Computed values

- NbO8Ta2Ti in Cmm2, #35: LAK theoretical band gap Eg 0.00 eV
- c-boron monophosphide, -2.4% biaxial strain in the (110) plane: DFT (PBEsol) theoretical band gap Eg 0.66 eV [experiment: unstrained BP (F-43m): band gap 2.0 eV (298 K)]
- Al3GaN4 in Cm, #8, +1.2% biaxial strain in the (001) plane: DFT-LDA theoretical band gap Eg 3.48 eV [experiment: Al0.75Ga0.25N (alloy, wurtzite, P63mc): band gap 5.25 eV (film, 300 K, deep-UV photoluminescence)]
- ZrSn3S8, sheet, -1.5% uniaxial strain in its plane, at right angles to a shortest lattice vector: PBE0@PBE theoretical band gap Eg 2.44 eV
- CaTiO3 in Pm-3m: PBE+SOC theoretical band gap Eg 1.82 eV [experiment: CaTiO3 (perovskite): band gap 3.5 eV (approximate value)]
- KNaO in F-43m, #216, at 10 GPa: HSE06@PBE theoretical band gap Eg 3.82 eV
- HfO8Zr3 in R-3m, #166: DFT (r2SCAN) theoretical band gap Eg 3.97 eV
- CaF2 in Fm-3m, -2% biaxial strain in the (001) plane: GW (G0W0 from LDA) theoretical band gap Eg 11.12 eV [experiment: unstrained CaF2 (fluorite, Fm-3m): band gap 12.0 eV]
- INPt2 in P-4m2, #115: HSEsol theoretical band gap Eg 0.00 eV
- Ga2SSe in R3m, #160, +1.12% shear strain between [1-100] and [0001]: PBE0@PBE theoretical band gap Eg 2.51 eV
- layered hexagonal aluminium nitride in P63/mmc, #194, -0.75% biaxial strain in the (10-10) plane: HSE06@PBE theoretical band gap Eg 4.60 eV [experiment: unstrained AlN (hexagonal): band gap 6.2 eV (300 K, direct)]
- B2 CoGa: WC theoretical band gap Eg 0.00 eV